PBEsol run on CsCl-type PdLi [Pm-3m] finished: average volume per atom = 13 A^3/atom [expt.: volume 13.31 Å³/atom (diffraction)]
r2SCAN run on magnesium telluride MgTe [Cmc2₁] finished: average volume per atom = 34 A^3/atom [expt.: MgTe (P63mc): volume 32.42 Å³/atom (diffraction)]
r2SCAN run on lead aluminum tantalum oxide Pb₂AlTaO₆ [Fm-3m] finished: average volume per atom = 12 A^3/atom
SCAN run on potassium scandium sulfide KScS₂ [P-3m1] finished: average volume per atom = 23 A^3/atom [expt.: KScS2 (R-3m): volume 22.76 Å³/atom (292 K, diffraction)]